How well do first-principles methods describe Cs2LiVS4 (Fddd)?

### Volume
| source | value | notes |
|---|---|---|
| PET-OMat-S (machine-learned potential) | 32.27 Å³/atom | calculated |
| DFT (LDA) | 27.6 Å³/atom | calculated |
| DFT-r2SCAN | 31.25 Å³/atom | calculated |
| r2SCAN+rVV10 | 29.99 Å³/atom | calculated |
| MACE-MPA-0 (machine-learned potential) | 32.98 Å³/atom | calculated |
| DFT-PBEsol | 29.72 Å³/atom | calculated |
| DFT-PBE | 31.93 Å³/atom | calculated |
| lab | 29.98 Å³/atom | diffraction |